LiBeAs in P4/nmm, #129 | PBE+D3(BJ) | K0 62 GPa
ordered Mg0.5Zn0.5Se in P3m1, #156, ε_biax = +0.8% in the (0001) plane | DFT-PBEsol | strain energy 0.842 meV/atom | mean in-plane stress σ∥ (positive = tensile) 0.762 GPa
Ge2Si2C in R3m, #160, ε_biax = -2% in the (0001) plane | DFT-PBEsol (remark: doubtful) | strain energy 8.090 meV/atom
cubic K2SnCl6 in Fm-3m, +1.5% biaxial strain in the (001) plane | PBE+D3(BJ) | calculated smallest valence-to-conduction band gap at the same k-point 2.436 eV
Cd2ZnTe3 in Imm2, #44, -3% equibiaxial strain in (010), other strain components zero | DFT-PBEsol | me* 0.07 mₑ
elpasolite CLLC, at p = 4 GPa | PBEsol+D3(BJ) | frequency of the lowest Γ-point optical mode (negative values denote imaginary frequencies) 23.92 cm^-1
μ-Ta7Co6 | DFT-PBEsol | ρ 14.87 g cm⁻³ | average nearest-neighbor distance ⟨dNN⟩ 2.532 Å | lattice constant a 4.909 Å | cell parameter along the c axis 26.00 Å | average first-shell bond length around the Ta site 2.816 Å
ordered W0.5Mo0.5Se2, atomically thin sheet, +2.4% uniaxial strain along the shortest lattice vector | PW91 | CBM depth below vacuum 3.83 eV
Cd2GeSiO6 in R3, #146 | DFT-PBE | atomic volume 11.3 Å^3/atom
MnCd3O4 in P4/mmm, #123 | DFT-PBE | magnetic moment 0.00 μB per atom
MgCd2ZnS4 in R3m, #160 | DFT (LDA) | hole effective mass (harmonic mean over directions) 0.357 mₑ
Sr3HfTi2O9 in P4/mmm, #123, ε_biax = +1% in the (100) plane | SevenNet-0 (machine-learned potential) | atomic volume 13.1 Å^3/atom
AuAgIn6 in R-3m, #166 | PET-OMat-S (machine-learned potential) | E_f 0.00 eV atom⁻¹
TlGaS2 in I4/mcm | GLLB-SC | hole effective mass (harmonic mean over directions) 0.822 mₑ
Sc2GaN3 in C2/m, #12, -1% uniaxial deformation along [100] | DFT-PBE | hole effective mass (harmonic mean over directions) 0.569 mₑ | strain energy 1.271 meV/atom | uniaxial stress σ (positive in tension) -3.549 GPa
zirconium disulfide (ZrS2) in Pca2_1, #29 | rSCAN (remark: doubtful: it includes the strain energy of another functional's geometry) | relative energy E_rel (reference: P42/nmc structure) -132.1 meV/atom
La2YLuO6 in Pm, #6, -3% uniaxial deformation along [100] | MACE-MPA-0 (machine-learned potential) | atomic volume 14.7 Å^3/atom
ordered Ta0.5Nb0.5P in Imm2, #44 | TPSS (remark: doubtful: it includes the strain energy of another functional's geometry) | E_f -0.97 eV atom⁻¹
8H-silicon carbide, +1.5% equibiaxial strain in (0001), other strain components zero | PBE+D3(BJ) | hole effective mass (harmonic mean over directions) 0.504 mₑ [experiment: unstrained SiC (4H, P63mc): hole mass 1 m_e (300 K)]
Na2ReMoO6 in R-3, +3.6% shear strain between [1-100] and [0001] | DFT-PBEsol | calculated energy gap 0.00 eV
CdCl2-type nickel(II) iodide | rev-vdW-DF2 (remark: not the ground state) | magnetic moment 0.66 μB per atom
rock-salt vanadium monoxide, at the lattice parameters of VN | DFT-r2SCAN (remark: without LO-TO splitting) | top zone-centre optical mode 504 cm^-1
HfZrSe4 in R-3m, +1% biaxial strain in the (0001) plane, other dimensions held | DFT-PBEsol | average nearest-neighbor distance ⟨dNN⟩ 2.662 Å | min. Hf–1NN distance 2.642 Å | longest Hf bond length in the first coordination shell 2.904 Å
GeAs2S2Te2 in I-4m2, #119, at the lattice parameters of GeSb2S2Te2 | DFT-PBE | electronic DOS in a window of about ±0.2 eV centered on the Fermi energy 0.569 states/eV per atom
YScGa4N6 in Cm, #8, ε_biax = -0.8% in the (100) plane | B3LYP | calculated smallest valence-to-conduction band gap at the same k-point 4.376 eV
zinc sulphide (ZnS) in P3m1, #156, ε_biax = -3% in the (0001) plane | Stillinger-Weber (force field) | atomic volume 19.3 Å^3/atom [experiment: unstrained ZnS (10-layer polytype, P63mc): volume 19.76 Å³/atom (diffraction)]
ordered CdTe0.75Se0.25 in P-43m, #215, under +5.4% shear between [001] and [110] | bond-order (force field) | strain energy 6.302 meV/atom | shear stress σs 1.142 GPa
Bi3Sb in R3m, #160, ε_biax = +1.5% in the (0001) plane | PBEsol+D3(BJ) (remark: without LO-TO splitting) | top zone-centre optical mode 129 cm^-1
WReO6 in P4/mmm, -2.4% biaxial strain in the (001) plane | DFT-PBE (remark: doubtful) | min. O–1NN distance 1.854 Å
TiMo2ReTe8 in P-6m2, #187, at p = 4 GPa | rev-vdW-DF2 | electronic DOS in a window of about ±0.4 eV centered on the Fermi energy 0.467 states/eV per atom
Fe3Co2 in I4/mmm, #139 | EAM (force field) | isotropic shear modulus μ (Hill approximation) 71.05 GPa | E_Hill 188.8 GPa | elastic stiffness constant C11 221.9 GPa | elastic stiffness constant C12 164.2 GPa | elastic stiffness constant C13 164.4 GPa | elastic stiffness constant C33 224.2 GPa
HfSeTe in P2/m, #10, -1.2% uniaxial deformation along [100] | MACE-MPA-0+D3(BJ) (machine-learned potential) (remark: without LO-TO splitting) | top zone-centre optical mode 190 cm^-1